We ran PBEsol on simple cubic antimony (at a pressure of 2 GPa) and found that its V/N is 27.9 Å^3/atom. When Sb (Pm-3m) at ambient pressure is measured, the volume is 31.55 Å³/atom (diffraction). When BeFeNi2 (space group P4/mmm) is calculated with PBE, the V/N is 10.1 Å^3/atom. We ran PET-OMAD-S+D3(BJ) (machine-learned potential) on HfSn3S8 (space group P2/m) ((001) plane strained biaxially by +1%) and found that its V/N is 21.2 Å^3/atom. We ran SevenNet-0 (machine-learned potential) on BiAlO3 (space group R3m) and found that its V/N is 11.5 Å^3/atom. When CdBiS2Cl (space group Pnma) ((100) plane strained biaxially by -1%) is calculated with PBEsol, the V/N is 23.0 Å^3/atom. As measured, unstrained CdBiS2Cl (Pnma) has a volume of 23.76 Å³/atom (293 K, diffraction). When B2 nickel monoaluminide (space group Pm-3m) is calculated with MACE-MPA-0 (machine-learned potential), the V/N is 12.0 Å^3/atom. When it is measured, the volume is 11.96 Å³/atom (diffraction). When alpha-gallium (under uniaxial strain of +1.6% in the [010] direction) is calculated with PBEsol, the V/N is 19.6 Å^3/atom. Experiment gives unstrained Ga (Cmce) a volume of 19.47 Å³/atom (diffraction). When face-centered cubic cadmium is calculated with PBEsol, the V/N is 20.7 Å^3/atom. As measured, Cd (P63/mmc) has a volume of 21.59 Å³/atom (diffraction). We ran r2SCAN on cubic perovskite KTO (under uniaxial strain of -3% in the [111] direction) and found that its V/N is 12.5 Å^3/atom. In the lab, unstrained KTaO3 (Pm-3m) shows a volume of 12.69 Å³/atom (298 K, diffraction). When AlInN2 (space group Cm) is calculated with PBEsol, the V/N is 12.8 Å^3/atom. We ran PBE on body-centered cubic sodium and found that its V/N is 36.6 Å^3/atom. In experiments on it, the volume is 39.49 Å³/atom (293 K, diffraction). We ran PET-OMAD-S (machine-learned potential) on hcp aluminum (space group P63/mmc) and found that its V/N is 16.3 Å^3/atom. In the lab, Al (Fm-3m) shows a volume of 16.60 Å³/atom (diffraction). We ran PET-OMAD-S+D3(BJ) (machine-learned potential) on cesium hexaiodostannate double perovskite (under uniaxial strain of -1% in the [001] direction) and found that its V/N is 39.0 Å^3/atom. As measured, unstrained Cs2SnI6 (Fm-3m) has a volume of 43.67 Å³/atom (293 K, diffraction). When SrZn2Ag (space group P4/mmm) is calculated with PBEsol, the V/N is 20.7 Å^3/atom. When In3GaP4 (space group Amm2) is calculated with PBEsol, the V/N is 24.0 Å^3/atom. When Cd3B2Ge3C2 (space group P-6m2) (at a pressure of 3 GPa) is calculated with PET-OMat-S (machine-learned potential), the V/N is 15.4 Å^3/atom.